Simulation summary

Crystal  Space group  System  observed  Method  Remark  Result
InGa2Sb3  Imm2  (100) surface, 6.6 Å film  -  DFT (PBEsol)  -  theoretical E$_{gap}$ 0.00 eV
Ge$_2$Sb$_4$SeTe$_7$  P1, No. 1  neutral missing tellurium atom (VTe) (site 5 of 7), supercell of 28 atoms  -  r2SCAN+rVV10  doubtful  theoretical largest energy gap near the Fermi level 0.295 eV; theoretical energy of the lowest unoccupied state relative to the highest occupied state 0.295 eV
Ga2NP  P3m1  (11-20) surface, 5.3 Å film  -  PBE+D3(BJ)  -  electron affinity (EA) 4.43 eV
Sr$_2$MgWO$_6$ (strontium magnesium tungstate)  I4/m, No. 87  -  -  DFT (PBE)  -  average volume per atom 12.7 Å3/atom
cubic gallium mononitride  -  -  a = 4.5 Å (zincblende, 298 K), density 6.095 g/cm³ (zincblende)  DFT (PBEsol)  -  a-axis length 4.499 Å; density 6.107 g/cm3; mean nearest-neighbour (NN) spacing 1.948 Å; minimum nearest-neighbour distance 1.948 Å
TiTaN$_2$(10$\bar{1}$0) surface  P$\bar{3}$m1, No. 164  film 12.7 angstroms in thickness  -  DFT (PBEsol)  doubtful: it includes the strain energy of another functional's geometry  γ$_{surf}$ 2.17 J m-2
Co4MnW3P4  Pm  -  -  DFT (PBE)  -  average volume per atom 12.0 Å3/atom
Ge2Sc2S5  P-3m1  sheet, 2 layers  -  rev-vdW-DF2  -  ionization energy 6.19 eV
dhcp cobalt metal  -  -  Co (phase not stated): ordered moment 1.71 μB (for Co, spin moment, 3d plus 4s, neutron diffraction)  DFT-LDA  -  density of states within about 0.2 eV of the Fermi energy 0.941 states/eV per atom; spin polarization P close to the Fermi level -61.67 %; highest spin magnetic moment among all atomic sites 1.611 Bohr magnetons
M'-type yttrium orthotantalate  -  tungsten-for-tantalum substitution (WTa), 1/4 substitution  YTaO4 (P2/c): optical gap 5.1 eV (at an unstated temperature, from absorption and luminescence, on a powder)  HSE06@PBE  -  theoretical largest energy gap near the Fermi level 3.497 eV; theoretical energy of the lowest unoccupied state relative to the highest occupied state 1.546 eV; total spin magnetic moment of the cell 1 Bohr magnetons; highest spin magnetic moment among all atomic sites 0.661 Bohr magnetons
CuTe2Br  P21/c  (010) surface, 12.0 Å film  -  DFT (PBE)  -  ionization energy 5.45 eV
Al$_2$GaBNP$_3$  Amm2, No. 38  neutral oxygen in an interstitial position ($\mathrm{O_{i}}$), supercell of 32 atoms  -  PBE0  -  theoretical largest energy gap near the Fermi level 1.600 eV; theoretical energy of the lowest unoccupied state relative to the highest occupied state 1.600 eV
CsKAgScCl$_6$  F$\bar{4}$3m, No. 216  magnesium-for-silver substitution (MgAg), 1/4 substitution  -  MACE-MPA-0+D3(BJ) (machine-learned potential)  -  substitution energy E$_{sub}$ -2.66 eV
1T-stannic selenide  P$\bar{3}$m1, No. 164  -  smallest direct gap 1.97 eV (CdI2 type, single crystal, 77 K, allowed direct transitions, optical absorption edge)  MS2  -  theoretical minimum vertical band gap 1.236 eV
Si$_2$CGe(100) surface  Pmn2$_1$, No. 31  film 8.5 angstroms in thickness  -  DFT (PBEsol)  -  γ$_{surf}$ 1.19 J m-2
BAl$_2$As$_2$Sb(100) surface  Imm2, No. 44  film 7.8 angstroms in thickness  -  TPSS  -  theoretical E$_{gap}$ 0.77 eV